fcc Ca [Fm-3m]; B3LYP; elastic constant C33: 22.3 GPa; elastic constant C44: 15.8 GPa; elastic constant C66: 15.8 GPa [measured: C44 = 16.3 GPa (inelastic neutron scattering)]
monticellite (CaMgSiO4) [Pnma]; r²SCAN+D3; elastic constant C33: 238 GPa; elastic constant C44: 66.0 GPa; elastic constant C66: 52.6 GPa